DFT results

orthorhombic calcium stannate by r²SCAN → isotropic average of the static dielectric tensor 16.5, average polar phonon energy 62 meV, average phonon energy 42 meV [experiment: static permittivity = 14 (ceramic)]
Ga3InAs4 in P-43m, no. 215 by r²SCAN → isotropic average of the static dielectric tensor 14.3, average polar phonon energy 33 meV, average phonon energy 21 meV
rock-salt magnesium sulfide by r²SCAN → isotropic average of the static dielectric tensor 14.8, average polar phonon energy 50 meV, average phonon energy 28 meV [experiment: static permittivity = 11 (rock salt)]
cadmium cyanamide (CdCN2) in R-3m, no. 166 by r²SCAN → isotropic average of the static dielectric tensor 10.9, average polar phonon energy 49 meV, average phonon energy 65 meV
wurtz-stannite MgCu2SiS4 by r²SCAN → isotropic average of the static dielectric tensor 8.0, average polar phonon energy 47 meV, average phonon energy 30 meV
AlGa3N4 in Cm, no. 8 by r²SCAN → isotropic average of the static dielectric tensor 9.3, average polar phonon energy 96 meV, average phonon energy 56 meV
Zr3Lu4O12 in P1, no. 1 by r²SCAN → isotropic average of the static dielectric tensor 22.1, average polar phonon energy 70 meV, average phonon energy 42 meV
CuPt-ordered In2AsP in R3m by r²SCAN → isotropic average of the static dielectric tensor 14.0, average polar phonon energy 36 meV, average phonon energy 22 meV
Ga4SbAs3 in P-43m, no. 215 by r²SCAN → isotropic average of the static dielectric tensor 14.8, average polar phonon energy 34 meV, average phonon energy 21 meV
GaMg2CuSe4 in I-42m, no. 121 by r²SCAN → isotropic average of the static dielectric tensor 8.5, average polar phonon energy 36 meV, average phonon energy 21 meV
ZnSnAsP in I212121 by r²SCAN → isotropic average of the static dielectric tensor 14.2, average polar phonon energy 36 meV, average phonon energy 23 meV
chalcopyrite Ga2AsP in I-42d by r²SCAN → isotropic average of the static dielectric tensor 12.3, average polar phonon energy 43 meV, average phonon energy 27 meV
clinopyroxene MgGeO3 in C2/c by r²SCAN → isotropic average of the static dielectric tensor 8.0, average polar phonon energy 77 meV, average phonon energy 52 meV [experiment: MgGeO3 (Pbca): static permittivity = 6.8 (polycrystal, microwave dielectric measurement)]
chalcopyrite copper indium sulfide in I-42d, no. 122 by r²SCAN → isotropic average of the static dielectric tensor 12.2, average polar phonon energy 35 meV, average phonon energy 23 meV [experiment: static permittivity = 10.2 (4.2 K, exciton series in photoluminescence)]
zinc-blende cadmium telluride by r²SCAN → isotropic average of the static dielectric tensor 10.5, average polar phonon energy 21 meV, average phonon energy 13 meV [experiment: static permittivity = 10.6 (297 K, from infrared measurement)]
LiNbO2 in R3m by r²SCAN → isotropic average of the static dielectric tensor 14.3, average polar phonon energy 62 meV, average phonon energy 49 meV
SnCuLa3Se7 in P63, no. 173 by r²SCAN → isotropic average of the static dielectric tensor 16.8, average polar phonon energy 21 meV, average phonon energy 16 meV
indium vanadate-III by r²SCAN → isotropic average of the static dielectric tensor 8.8, average polar phonon energy 63 meV, average phonon energy 49 meV
InZn2PN4 in Pmn21, no. 31 by r²SCAN → isotropic average of the static dielectric tensor 10.7, average polar phonon energy 79 meV, average phonon energy 54 meV
CdMg2SeS2 in Cmc21, no. 36 by r²SCAN → isotropic average of the static dielectric tensor 7.3, average polar phonon energy 40 meV, average phonon energy 26 meV